First-principles data

Crystal & Symmetry & Case & experimental value & Theory & Volume [Å3/atom] \\
\hline
NaLiBe3O4 & I41/a & - & - & r2SCAN meta-GGA & 8 \\
MoSb2Te & P-1 & - & - & r2SCAN meta-GGA & 27 \\
Hf3Ta2Si3N & P63/mcm & - & - & r2SCAN meta-GGA & 15 \\
K$_5$Mo$_4$SbO$_{16}$ & P1 & spin-unpolarized & - & r2SCAN meta-GGA & 19 \\
ZnHf3N2 & P63/mmc & - & - & r2SCAN meta-GGA & 14 \\
Li$_2$TcO$_3$F$_3$ & P31m & - & - & r2SCAN meta-GGA & 10 \\
hafnium rhenium nitride (HfRe$_2$N$_6$) & C2/c & - & - & r²SCAN+rVV10 & 15 \\
Hf3Ta2Si6S & Pmmn & - & - & r2SCAN meta-GGA & 16 \\
copper nickel selenide (CuNi$_2$Se$_6$) & Pbca & - & - & r2SCAN meta-GGA & 19 \\
Ga11N11HF & Pmn21 & - & - & HSE06+D3 & 11 \\
Cs2Ir2PtGe3 & Cmcm & - & - & DFT (PBEsol) & 25 \\
intermetallic RbNi$_3$In$_4$ & R$\bar{3}$m & - & - & r²SCAN+rVV10 & 22 \\
intermetallic Ta$_3$Mo$_2$Bi$_2$ & P4/mmm & - & - & r2SCAN meta-GGA & 22 \\
rock-salt lead sulfide & - & - & volume = 25.91 Å³/atom (150 K, diffraction) & r²SCAN+rVV10 & 26 \\
RbBaTa$_2$Nb$_3$O$_9$ & P4mm & - & - & r2SCAN meta-GGA & 13 \\
LiGa$_3$Al$_2$Te$_2$Se$_6$ & C2 & - & - & r²SCAN+rVV10 & 26 \\